Calculated properties

formula, space group, system, method, volume [Å^3/atom], experiment
TaBAsO, P4/nmm, -, DFT (PBEsol), 13, -
C16H28N2O2Zn, C2, -, HSE06+D3, 9, "volume 8.84 Å³/atom (110 K, diffraction)"
CuInSi2O6, R3, (0001) plane strained biaxially by +0.5%, DFT (PBEsol), 10, -
CoV, Pm-3m, under uniaxial strain of -1% in the [110] direction, DFT (PBEsol), 12, -
211 MAX phase Ti2AlC, -, (10-10) plane strained biaxially by +1.5%, DFT (PBEsol), 14, -
Ca2LaAuSe4, Cmmm, -, HSE06 hybrid DFT, 27, -
ZrPtSe3Te, Cm, at 1.5 gigapascals, rev-vdW-DF2, 24, -
AuInSn4, I-4m2, -, DFT (PBEsol), 25, -